| crystal | space group | system | method | remark | result | lab value |
|---|---|---|---|---|---|---|
| urea (CH₄N₂O) | - | - | r2SCAN+rVV10 | - | volume 8.5 Å³/atom | volume 9.11 Å³/atom (293 K, diffraction) |
| ScAl2Ga2N5 | I-4m2 | +1% biaxial strain in the (001) plane | HSE06 | - | lattice constant a 3.224 Å; lattice constant c 22.41 Å; density 4.399 g/cm³; mean distance to the nearest neighbour 1.943 Å; shortest distance from Sc to its first shell of neighbours 2.072 Å; longest distance from Sc to its first shell of neighbours 2.072 Å | - |
| Y₃GeN | Pm3̄m, no. 221 | - | PBEsol | - | volume 20.2 Å³/atom | - |
| Mg2InSbO6 | R3 | +2% uniaxial strain along [0001] | HSE06 | - | computed band gap 4.00 eV | - |
| Pt7NiGe4 | C2/m | on the lattice of Co7NiGe4 | r2SCAN | - | density of states within about 0.4 eV of the Fermi level 0.416 states/eV per atom | - |
| Au-Cu compound Au₃Cu₂ | R3̄m, no. 166 | - | SevenNet-l3i5 (machine-learned potential) | - | volume 15.9 Å³/atom | - |
| BiAsSe₃ | R3m, no. 160 | - | r2SCAN+D3(BJ) | - | volume 25.8 Å³/atom | - |
| TlS (thallium monosulfide) | I4/mcm, no. 140 | at the lattice parameters of TlSe | LDA | - | computed smallest direct gap 0.934 eV | unstrained TlS (α-NaFeO2 type, R-3m): optical gap 1.0 eV (normal conditions, approximate, optical absorption) |
| indium aluminum sulfide (InAlS₂) | Ima2, no. 46 | - | LDA | doubtful: it includes the strain energy of another functional's geometry | energy relative to the I4/mcm structure 74.72 meV/atom | - |
| γ-tellurium dioxide | - | +2.25% shear deformation between [010] and [100] | LDA | - | mean electron effective mass 0.71 m_e | - |
| Sb₂S₂Se | R3̄m, no. 166 | - | rev-vdW-DF2 | - | mean electron effective mass 0.16 m_e | - |
| FeTeCl₇ | P1, no. 1 | at a pressure of 4 GPa | rev-vdW-DF2 | doubtful | mean electron effective mass 3.71 m_e | - |